First-principles data

| formula | symmetry | case | theory | result | measured |
|---|---|---|---|---|---|
| rocksalt scandium monosulfide | - | Mn dopant on a Sc site (MnSc), 1 of 16 replaced | r2SCAN+rVV10 | density of states within about 0.4 eV of the Fermi energy 0.502 states/eV per atom; spin polarisation in the vicinity of the Fermi level -4.89 %; total spin magnetic moment of the cell 4.493 μ_B; maximum local spin moment 4.288 μ_B | - |
| monoclinic Ni₂Pt₃Co | C2/m, no. 12 | (100) surface plane, film thickness 12.9 Å | PBEsol | average nearest-neighbour interatomic distance 2.564 angstrom; film thickness (nucleus to nucleus) 10.75 angstrom; minimum interatomic distance 2.540 angstrom | - |
| tetragonal Sn₂Ca₄N | I4₁/amd, no. 141 | P dopant on a N site (PN), 1 of 4 replaced | r2SCAN | cell length a 4.985 angstrom; lattice parameter c 29.16 angstrom; doped-site bond distance d_avg, averaged over the 6 nearest neighbours 2.667 angstrom; change in cell volume per atom 5.411 % | - |
| orthorhombic vanadium dioxide | Cmcm, no. 63 | (110) surface plane, film thickness 4.7 Å | HSE06 | calculated band-gap energy 2.5 eV | bulk VO2 (monoclinic M): band gap = 0.7 eV (approximate, insulating low-temperature phase) |
| ScRbCs₂F₆ | - | slab cut parallel to the (110) plane, approximately 13 Å thick, indexed in the unit cell of the ordered structure | LDA | E_vac − E_CBM 1.8 eV | - |
| tetragonal CoTi₂ | I4/mmm, no. 139 | - | r2SCAN | mean atomic volume 14 Å³ per atom | CoTi2 (Fd-3m): volume = 12.70 Å³/atom (diffraction) |
| trigonal BiCoRbCl₆ | P312, no. 149 | (112̄0) surface plane, film thickness 10.0 Å | LDA | work function φ 5.4 eV | - |
| monoclinic Cu₄Ag | C2/m, no. 12 | (001) surface plane, film thickness 8.2 Å | EAM (force field) | surface energy 1.5 J/m² | - |